## iron(III) bromide (space group R3̄, #148)
r2SCAN+rVV10 results
remark: not the ground state
volume per atom: 27 Å3/atom

## silver(I) oxide (space group R3̄m, #166), +3.6% biaxial strain in the (0001) plane
vdW-DF2 results
volume per atom: 17 Å3/atom
experimental value: unstrained Ag2O (Pn-3m): volume 17.98 Å³/atom (diffraction)

## ordered Sr₀.₅Ca₀.₅Te₂ (space group P4/nbm, #125), -0.8% uniaxial strain along [110]
DFT (PBEsol) results
volume per atom: 32 Å3/atom

## Ni₉ZnSb₂ (space group P4/mmm, #123)
SevenNet-0 (machine-learned potential) results
volume per atom: 12 Å3/atom